We ran HSE on CuTaO3 in R-3 and found that its calculated band gap is 2.98 eV. Experiment gives CuTaO3 (R-3c) a band gap of 2.23 eV (powder, diffuse reflectance).

We ran HSE on Zn3Cu2Ni2Ge in Pn-3m and found that its calculated band gap is 0.00 eV.

When AlTi2HfN in Cmcm is calculated with HSE, the calculated band gap is 0.00 eV.

When AlTaO4 in I41/a is calculated with HSE, the calculated band gap is 5.29 eV.

When Au2SrF8 in P4/nnc is calculated with HSE, the calculated band gap is 4.40 eV.

We ran HSE on Cu3OCl in P213 and found that its calculated band gap is 2.59 eV.

When Sr2PBr in R-3m is calculated with HSE, the calculated band gap is 2.23 eV.

When SiH2P2O8 in P1 is calculated with HSE, the calculated band gap is 8.04 eV.

When KNa3Ba2O4 in P21/m is calculated with HSE, the calculated band gap is 4.03 eV.

When V4HfLu3O12 in P21/m is calculated with r2SCAN+U, the calculated band gap is 0.08 eV.

When SnPdBaS4 in I4/mcm is calculated with an optimally tuned hybrid with spin-orbit coupling, the calculated band gap is 3.23 eV.

We ran HSE on Th2CaN3F in R-3m and found that its calculated band gap is 2.34 eV.

When PbO2 in P-3m1 is calculated with HSE, the calculated band gap is 1.61 eV. Measurements on PbO2 (β, P42/mnm) find an optical gap of 1.7 eV.

When GaS2 in P-1 is calculated with DD-r2SCANH with spin-orbit coupling, the calculated band gap is 2.66 eV.

When Rb5Gd2Sc3O10 in C2/m is calculated with HSE, the calculated band gap is 4.83 eV.

We ran HSE on Ba2K2Te3 in I213 and found that its calculated band gap is 2.98 eV.

We ran r²SCAN on ZnCo5GeSi in Pmmn and found that its calculated band gap is 0.00 eV.

When ordered AlGe0.5Si0.5Te in P-3m1 is calculated with HSE, the calculated band gap is 1.48 eV.

When Al2Rh3Ti in Immm is calculated with r²SCAN, the calculated band gap is 0.00 eV.

When CaIn2As2 in P63/mmc is calculated with HSE, the calculated band gap is 0.55 eV.

When AuBa3I5 in P-6m2 is calculated with HSE, the calculated band gap is 2.67 eV.

When SnMg30Te32 in P-43m is calculated with HSE, the calculated band gap is 0.95 eV.

When Mo2Mg3O9 in Pnma is calculated with HSEsol, the calculated band gap is 5.26 eV.

When TlIn5Hf2B8O24 in R-3 is calculated with DD-r2SCANH with spin-orbit coupling, the calculated band gap is 5.17 eV.

We ran GW (G₀W₀@r2SCAN) on ordered In0.2Al0.8As in P21 (start: r²SCAN) and found that its calculated band gap is 2.52 eV.

When Na2CdSiSe4 in P-421m is calculated with HSE, the calculated band gap is 2.62 eV.

When TiV9O25 in P1 is calculated with r2SCAN+U, the calculated band gap is 0.57 eV.

We ran r2SCAN+rVV10 on GaRbS2 in C2/c and found that its calculated band gap is 3.18 eV.

When Mn4FeCo3 in Immm is calculated with r²SCAN, the calculated band gap is 0.00 eV.

We ran r²SCAN on Co15Ti8Si8 in F-43m and found that its calculated band gap is 0.00 eV.

When Hf2O3Te in Pca21 is calculated with HSE, the calculated band gap is 1.75 eV.

We ran HSE on CdPt4BaB2 in I-42m and found that its calculated band gap is 0.00 eV.